Computed values

- LuVB4 (#65): r2SCAN meta-GGA net magnetic moment 0.00 μB/atom
- GdPt2BeSi (I4mm): GGA-PBE net magnetic moment 0.00 μB/atom
- BaAu2SnSe4 (#23): r2SCAN meta-GGA net magnetic moment 0.00 μB/atom
- DyAu2Si (#62): r2SCAN meta-GGA (remark: 4f moments left out) net magnetic moment 0.00 μB/atom
- CsCrO2 (R-3m): r2SCAN+U (remark: the magnetic order is undecided) net magnetic moment 0.75 μB/atom
- Ni11Fe4S16 (#164): r2SCAN meta-GGA net magnetic moment 0.26 μB/atom
- Cu2HfTe3 (C2/m): r2SCAN+rVV10 net magnetic moment 0.00 μB/atom
- Ca2Ni7 (R-3m): r2SCAN meta-GGA net magnetic moment 0.33 μB/atom
- KCrIr3P4 (#3): r2SCAN meta-GGA net magnetic moment 0.00 μB/atom
- BaZnAsH (#156): GGA-PBE net magnetic moment 0.00 μB/atom
- BaRh4Ge2Sb (#123): r2SCAN meta-GGA net magnetic moment 0.00 μB/atom
- FrCuNpTe3 (#63): r2SCAN+rVV10 (remark: the magnetic order is undecided) net magnetic moment 0.00 μB/atom
- UReOs (#63): r2SCAN meta-GGA net magnetic moment 0.62 μB/atom
- Li2Co3O6 (C2/m): r2SCAN meta-GGA (remark: the magnetic order is undecided) net magnetic moment 0.00 μB/atom
- MgSnF6 (Fm-3m): r2SCAN+rVV10 net magnetic moment 0.00 μB/atom
- VMnB (#63): GGA-PBE net magnetic moment 0.00 μB/atom
- Ni3Os2O8 (P1): r2SCAN+U net magnetic moment 0.15 μB/atom
- SrYb2F6 (P-6): r2SCAN+rVV10 net magnetic moment 0.00 μB/atom
- Sr3GaP3 (#64): r2SCAN+rVV10 net magnetic moment 0.00 μB/atom
- LiRuSi (#129): r2SCAN meta-GGA net magnetic moment 0.00 μB/atom
- PbMnO3 (#58): r2SCAN meta-GGA net magnetic moment 0.00 μB/atom
- TiGeTe3 (Pnma): r2SCAN+D4 net magnetic moment 0.00 μB/atom
- FeSbSe (#31): r2SCAN meta-GGA net magnetic moment 0.00 μB/atom
- Tm3Mg5Pd8 (#221): r2SCAN meta-GGA (remark: 4f moments left out) net magnetic moment 0.00 μB/atom
- LiCo2CrO4 (P-1): r2SCAN+U net magnetic moment 1.12 μB/atom
- Na3CuFe2O6 (#12): r2SCAN+U net magnetic moment 0.00 μB/atom
- TaMnAs2F (#46): r2SCAN+rVV10 net magnetic moment 0.00 μB/atom
- Li3As (#194): GGA-PBE net magnetic moment 0.00 μB/atom
- Gd3NiSi2 (#62): r2SCAN meta-GGA (remark: the magnetic order is undecided) net magnetic moment 3.72 μB/atom; vs measured: net moment = 3.6 μB/atom (by magnetisation measurements, on an annealed sample)
- NbMoO2F4 (C2/m): r2SCAN+U net magnetic moment 0.00 μB/atom
- LiLaSiO4 (#60): HSE06 hybrid DFT net magnetic moment 0.00 μB/atom
- K2CoS3 (#12): r2SCAN meta-GGA net magnetic moment 0.00 μB/atom